First-principles data

1. zinc-blende SnC(110) surface [#216], 7.2-Å-thick slab passivated with hydrogen: DFT (PBEsol) electron affinity (EA) 2.39 eV
2. orthorhombic CrSBr [#59]: r2SCAN+rVV10 theoretical energy band gap 0.88 eV [measured: optical gap 1.34 eV (295 K, exciton resonance from polarised reflectance)]